Simulation summary

formula & symmetry & system & functional & remark & result & experimental value \\
\hline
RbScGeBr$_{3}$Cl$_{3}$ & P1 & - & PBEsol & - & average volume per atom 33 Å³/atom & - \\
Nb2Ta3V & R-3m & - & SevenNet-0 (machine-learned potential) & - & E$_{f}$ 0.2 eV atom⁻¹ & - \\
MoP & Cmcm & - & r2SCAN & - & average volume per atom 14 Å³/atom & MoP (P-6m2): volume 14.35 Å³/atom (diffraction) \\
AgSn$_{2}$Te$_{3}$ & Immm & - & HSE06 & - & E$_{f}$ -0.2 eV atom⁻¹ & - \\
CeCuAl$_{3}$ & Fmm2 & - & HISS & - & calculated bandgap energy 0.0 eV & CeCuAl3 (tetragonal BaNiSn3 type, I4mm): band gap 0 eV (metallic, no gap) \\
Zr2CoSi2 & C2/m & -0.8% uniaxial strain along [010] & LDA & - & calculated bandgap energy 0.0 eV & - \\
Se$_{2}$PtS$_{6}$ & C2/m & - & rev-vdW-DF2 & - & calculated bandgap energy 0.8 eV & - \\
MgZnCuInS$_{4}$ & I$\bar{4}$ & - & PBEsol & - & average volume per atom 21 Å³/atom & - \\
Mg$_{3}$ZnO$_{4}$ & P4/mmm & uniaxial [100] strain of -4.5%, laterally clamped & HSE06 & - & calculated direct band gap 5.566 eV & - \\
ScAlN$_{2}$ & R$\bar{3}$m & [1$\bar{1}$00]–[11$\bar{2}$0] shear strain: +6.75% & PBEsol & - & E(ε) − E(0) 24.48 meV per atom; shear stress 11.92 GPa & - \\
Na3Pd & I4/mmm & - & r2SCAN & - & lowest zone-centre optic mode frequency (negative when imaginary) 78.44 cm^-1 & - \\
Ca3Sc2O6 & I4/mmm & - & r2SCAN & - & directionally averaged hole effective mass (harmonic mean) 1.245 m0 & - \\
Nb$_{2}$FePtSn$_{2}$ & I$\bar{4}$2d & - & LDA & - & calculated direct band gap 0.632 eV & - \\
MoWO$_{4}$Cl$_{4}$ & Pm & - & rVV10 & doubtful & electron effective mass m* 1.17 m0 & - \\
Al6P2As3Sb & Pmm2 & - & PBEsol & doubtful & electron effective mass m* 0.31 m0 & - \\
1T-HfS2 & P-3m1 & +3% uniaxial strain along [1-100], other dimensions held & HSE06+D3(BJ) & - & calculated direct band gap 2.655 eV & - \\
Zr3O & R-3c & - & HSE06 & - & lowest zone-centre optic mode frequency (negative when imaginary) 121.6 cm^-1 & - \\
Ag$_{2}$PbS$_{3}$ & Cmc2$_{1}$ & - & HSE06 & - & calculated bandgap energy 0.4 eV & - \\
LaBr$_{2}$ & R3m & - & HSE06+D3(BJ) & - & lowest zone-centre optic mode frequency (negative when imaginary) 34.73 cm^-1 & - \\
KNa$_{2}$VO$_{4}$ & I$\bar{4}$2m & 7.5 GPa & vdW-DF3-opt2 & - & average volume per atom 13 Å³/atom & - \\
V$_{2}$Rh$_{3}$ & Immm & 12 GPa & PBEsol & - & average volume per atom 13 Å³/atom & - \\
Zr$_{2}$WAu & Fm$\bar{3}$m & - & HSE06 & - & average volume per atom 19 Å³/atom & - \\
Zr4SeS & P-6m2 & - & r2SCAN & - & ab-plane electron-phonon resistivity at 300 K 71.95 μΩ-cm; c-axis resistivity due to electron-phonon scattering at 300 K 85.26 μΩ-cm; λ$_{e}$-ph 0.301; electronic MFP λ$_{e}$ (T = 300 K) 4.844 nm & - \\
BeZn$_{2}$Te$_{3}$ & P3m1 & - & PET-MAD-S 1.6 (machine-learned potential) & - & E$_{f}$ -0.5 eV atom⁻¹ & - \\